{"formula": "MgZn5O6", "sg": "R3", "case": "at 6 GPa", "xc": "DFT-PBE", "volume [Å³/atom]": 11.8}
{"formula": "rhombohedral SnGe5N8", "sg": "R-3m", "case": "-1.6% biaxial strain in the (11-20) plane", "xc": "MACE-MPA-0 (machine-learned potential)", "volume [Å³/atom]": 10.6}
{"formula": "monoclinic iron(III) oxychloride (FeOCl)", "sg": "P2/c", "case": "+0.5% uniaxial strain along [100]", "xc": "rev-vdW-DF2", "volume [Å³/atom]": 15.9, "observed": "unstrained FeOCl (Pmmn): volume 16.47 Å³/atom (diffraction)"}
{"formula": "HfZr3S8", "sg": "I-42m", "xc": "DFT-PBEsol", "volume [Å³/atom]": 20.1}
{"formula": "tetragonal TaRuCoAl", "sg": "P4mm", "xc": "DFT-PBE", "volume [Å³/atom]": 14.1}
{"formula": "tetragonal SrAl2PbO6", "sg": "P4/mmm", "case": "at 8 GPa", "xc": "PET-OMAD-S (machine-learned potential)", "volume [Å³/atom]": 10.2}
{"formula": "trigonal InAlN2", "sg": "P3m1", "xc": "DFT-r2SCAN", "volume [Å³/atom]": 12.9}
{"formula": "rock salt stannous telluride", "xc": "DFT-PBEsol", "volume [Å³/atom]": 31.1, "observed": "volume 31.45 Å³/atom (diffraction)"}
{"formula": "rhombohedral Hf5B4N", "sg": "R-3m", "xc": "MACE-MPA-0 (machine-learned potential)", "volume [Å³/atom]": 13.8}
{"formula": "tetragonal Ge5S2SeTe2", "sg": "I4mm", "xc": "MACE-MPA-0 (machine-learned potential)", "volume [Å³/atom]": 24.2}
{"formula": "orthorhombic PdNiGeSi", "sg": "Pmn21", "case": "-3% biaxial strain in the (001) plane", "xc": "MACE-MPA-0 (machine-learned potential)", "volume [Å³/atom]": 13.9}
{"formula": "tetragonal Cu6PAs", "sg": "P4/mmm", "xc": "DFT-PBE", "volume [Å³/atom]": 12.6}